## Li$_2$PdAt$_6$ (No. 162)
r2SCAN+rVV10 results
volume per atom: 35 Å³ per atom

## BaInAsS (No. 36)
r²SCAN results
volumetric mass density: 4.98 g cm⁻³
E$_{hull}$ (compound itself excluded from the hull): 128 meV per atom
E$_{coh}$: 3.84 eV/atom

## Ca2GaSeBr5 (P3m1)
r²SCAN results
electronic part of the relative permittivity at the r²SCAN level: 3.72

## BaPb2HfO6 (R3)
HSE06 results
formation energy: -2.1 eV/atom

## ScAlSi (No. 63)
r²SCAN results
volumetric mass density: 3.23 g cm⁻³
E$_{hull}$ (compound itself excluded from the hull): 10 meV per atom
E$_{coh}$: 4.71 eV/atom
DOS at the Fermi level: 0.30 per eV per atom

## Ba$_2$Ag$_2$O (No. 164)
r²SCAN results
volumetric mass density: 6.06 g cm⁻³
E$_{coh}$: 3.53 eV/atom

## TaNbB$_4$ (No. 191)
linear response in PBEsol results
electron-phonon coupling constant λ: 0.75

## Na3Be2(N3)N2 (P21)
r²SCAN results
formation energy: -0.4 eV/atom

## ZnIn$_2$S$_4$ (No. 156)
HSE06 results
calculated electronic band gap: 1.2 eV
experiment: ZnIn2S4 (hexagonal, P63mc): band gap 2.5 eV (powder, 300 K, UV-Vis diffuse reflectance)

## cubic Na$_3$PSe$_4$
self-consistent phonons (a learned potential corrected by r2SCAN, on DFT's structure as the potential relaxed it when warm) results
dynamical stabilization temperature (SCPH, r2SCAN-corrected potential): 450 K
lowest cell-doubling ω$_{static}$ (SCPH, 300 K, r2SCAN-corrected MLP): -12 1/cm
static frequency of the lowest-lying zone-centre optic mode at room temperature by SCPH with an interatomic potential corrected to the r2SCAN level: 64 1/cm
static frequency of the softest zone-centre optic mode, when that mode is polar, from SCPH at room temperature using an r²SCAN-corrected interatomic potential: 64 1/cm
static ω$_{min}$ in the supercell (SCPH, r2SCAN-corrected ML potential, T = 300 K): -12 1/cm
vibrational anharmonicity σ at room temperature calculated by SCPH with an r2SCAN-corrected machine-learning force field: 0.26

## BaAu$_2$ (No. 191)
r²SCAN results
bulk resistivity at room temperature: 19 uOhm cm

## Ba$_2$HfTe$_2$Se$_2$ (No. 62)
r2SCAN+rVV10 results
net magnetization: 0.0 Bohr magnetons per atom